compound & symmetry & system & method & remark & result & expt. \\
\hline
ZnMg$_{3}$S$_{4}$ & P$\bar{4}$3m, #215 & - & DFT-PBEsol & - & G$_{H}$ 14.71 GPa; Hill Young's modulus E$_{H}$ 37.39 GPa; C11 48.79 GPa; C12 16.44 GPa; C44 13.81 GPa & - \\
LiTcO4 & Cmcm & - & r2SCANh & - & calculated minimum direct energy gap 4.500 eV; median optical transition energy 7.917 eV & - \\
HgMoF$_{6}$ & Fm$\bar{3}$m, #225 & - & rev-vdW-DF2 & doubtful & theoretical density 2.429 g/cm^3; average nearest-neighbour interatomic distance 2.037 angstrom; lattice constant a 10.39 angstrom & - \\
inverse Heusler Fe$_{2}$CoGe & - & - & DFT (LDA) & - & magnetization M 1.2 μB/atom & saturation moment per atom = 1.35 μB (polycrystal, 5 K, SQUID magnetometry at 5 T) \\
RhPtAgAl & F$\bar{4}$3m, #216 & P = 15 GPa & DFT-HSE06 & - & calculated band gap E$_{g}$ 0.0 eV & - \\
Tl2SrZn2S4 & C2/m & - & DFT-PBEsol & without LO-TO splitting & ω$_{max}$(Γ) 297 cm⁻¹ & - \\
Ag$_{2}$Au & P$\bar{3}$m1, #164 & - & DFT (LDA) & - & heat of formation 0.0 eV/atom & - \\
Cu$_{2}$SnTe$_{3}$ & Imm2, #44 & (010) biaxial strain, ε = +0.5% & HISS & doubtful & calculated band gap E$_{g}$ 0.5 eV & - \\